First-principles data

When ZnSe (F-43m) is measured, the surface energy is 0.6 J/m² ((110) face, fracture energy, fracture experiments). Calculations on the (10-10) wurtzite zinc monoselenide surface [P63mc] (7.0 Å thin film) with DFT-PBEsol (remark: doubtful: it includes the strain energy of another functional's geometry) yield a surface formation energy of 0.35 J m⁻².
Calculations on the (100) tungsten digermanide surface [I4/mmm] (6.7 Å thin film) with optB86b-vdW (remark: doubtful: it includes the strain energy of another functional's geometry) yield a surface formation energy of 2.23 J m⁻².
Calculations on an As-on-Se substitution in MoSeTe [P-6m2] (sublattice concentration 1/8) with HSEsol yield a calculated energy gap between occupied and unoccupied states of 0.000 eV.
With SCAN, we obtain for a Ga-on-Si substitution (4-fold site) in Si2CGe [Pmn21] (sublattice concentration 1/16) (remark: doubtful: it relaxed to a cell whose proportions differ from the given one's by over 8%) a N(E) within ~0.4 eV of EF of 0.097 states/eV per atom.
Calculations on the (11-20) GaVC2 surface [P63mc] (6.6 Å thin film) with DFT-PBEsol yield a mean distance to the closest neighbouring atom of 1.889 Å, a geometric slab thickness excluding atomic radii of 5.292 Å and a separation of the closest pair of atoms of 1.817 Å.
Calculations on ordered PbS0.4Se0.6 [C2/m] with DFT-PBE yield a calculated smallest direct gap of 0.451 eV.
Calculations on a 2D sheet of Bi3SbSeSTe4 with DFT-PBEsol yield a length of lattice vector a of 4.203 Å, a b lattice parameter of 7.299 Å and a thickness t measured between outermost atomic centres of 7.451 Å.
When Nb3Sn (Pm-3n) is measured, the volume is 18.49 Å³/atom (diffraction). With PET-OMat-S (machine-learned potential), we obtain for A15 Nb3Sn [Pm-3n] a V/N of 18.9 A^3/atom.
Experimentally, Si3N4 (phase not stated) has a mean surface energy of 1.8 J/m² (clean powder surface). Calculations on the (0001) beta-trisilicon tetranitride surface [P63/m] (5.8 Å thin film) with DFT (r2SCAN) (remark: doubtful: it includes the strain energy of another functional's geometry) yield a surface formation energy of 2.92 J m⁻².
With DFT-PBEsol, we obtain for the (100) t-zirconium(IV) oxide surface (5.4 Å thin film) a VBM depth below vacuum of 4.74 eV.
Calculations on the (001) rock salt lutetium(III) nitride surface (11.7 Å thin film) with DFT-PBEsol yield a VBM depth below vacuum of 3.36 eV.
With DFT-PBEsol, we obtain for the (001) surface of manganosite (manganous oxide) (4.3 Å thin film) (remark: not the ground state) a surface formation energy of 0.61 J m⁻².
In the lab, SnO (P4/nmm) shows an ionisation energy of 4.65 eV (film, p-type, measured in air, photoelectron spectroscopy in air). Calculations on a 2D sheet of α-tin(II) oxide (4-layer slab) with r2SCAN+rVV10 yield a VBM depth below vacuum of 4.38 eV.
Experimentally, SrO (Fm-3m) has a formation enthalpy of -592 kJ/mol (298 K). Calculations on rock salt strontium monoxide [Fm-3m] with DFT-PBE yield a ΔHf of -2.71 eV per atom.
Calculations on the (001) MnFe2Co2 surface [Immm] (6.1 Å thin film) with DFT-PBEsol (remark: doubtful) yield a N(E) within ~0.2 eV of EF of 1.448 states/eV per atom, a DOS spin polarization near EF of -47.53 % and a maximum local spin moment of 1.821 Bohr magnetons.
With DFT-PBE, we obtain for the (010) ordered CdS0.75Se0.25 surface [Cm] (4.2 Å thin film) a surface formation energy of 0.24 J m⁻².
With PET-OMat-S (machine-learned potential), we obtain for the (100) mercury(II) telluride surface [I-4m2] (14.7 Å thin film) a surface formation energy of 0.08 J m⁻².
With DFT (LDA), we obtain for ordered Ga0.75Al0.25P [Amm2] a ΔHf of -0.48 eV per atom.
With LAK, we obtain for V substituting for Sn (site 1 of 2) in Ba2SrSn3O9 [P4/mmm] (1 in 6) (remark: doubtful) a net spin magnetization integrated over the cell of 1 Bohr magnetons.
Calculations on TiNi3-type ThPd3 with MACE-MPA-0 (machine-learned potential) yield an elastic tensor component C44 of 50.11 GPa, a Poisson's ratio (Hill) of 0.343, a polycrystalline longitudinal sound velocity of 4.186 km/s, a S-wave velocity of the polycrystalline material of 2.044 km/s and a Debye temperature ΘD from the average sound velocity of 257.5 K.
Measurements on AlN (P63mc) find an ionisation energy of 9.5 eV (air-exposed epitaxial film, unchanged after sputter and anneal, synchrotron ARUPS). Calculations on the (110) B1 aluminium nitride surface (21.5 Å thin film) with DFT-PBEsol yield a VBM depth below vacuum of 4.58 eV.
As measured, Li (Im-3m) has a bulk modulus of 11.6 GPa (isothermal). Calculations on bcc elemental lithium with DFT-PBE yield an incompressibility of 14 GPa.
Calculations on the (010) Ge2N2O surface [Cmc21] (5.8 Å thin film) with hybrid DFT (HSE06) yield a calculated smallest direct gap of 2.757 eV.
Calculations on ZrHf2Nb2N5 [Imm2] with DFT (r2SCAN) yield a N(E) within ~0.4 eV of EF of 0.376 states/eV per atom.
With DFT (r2SCAN), we obtain for Si3P4 [P63/m] a calculated Eg of 0.21 eV.
Calculations on Cl substituting for O (next to 3 Sn) in ZrSnO4 [P-3m1] (1 in 16) with PBE+D3(BJ) yield a substitution energy of 2.06 eV.
Calculations on the (001) elemental iron surface [Fm-3m] (6.8 Å thin film) with DFT-PBE (remark: doubtful) yield a total magnetic moment per atom of 2.54 μ_B/atom.
With PBE0@PBE, we obtain for a sheet of In6Se5S [Cm] (2 layers) a calculated Eg of 2.32 eV.
Calculations on a (010) slab of NbMn (~11 Å thick ({110} of the parent cubic lattice), outermost Mn replaced by V) with DFT (LDA) yield a total magnetic moment per atom of 0.13 μ_B/atom.
As measured, LaPd2Sb2 (P4/nmm) has a band gap of 0 eV (a metal, no gap). With DFT (r2SCAN), we obtain for LaPd2Sb2 [P4/nmm] a calculated Eg of 0.00 eV.
Measurements on bulk CdTe (zincblende, F-43m) find a band gap of 1.56 eV (300 K). Calculations on the (110) cadmium(II) telluride surface (9.2 Å thin film) with DFT (r2SCAN) yield a calculated Eg of 1.92 eV.
Calculations on a 2D sheet of ordered GeSe0.75Te0.25 [Cmc21] (thickness 1 layer) with rev-vdW-DF2 yield an electron affinity of 3.58 eV.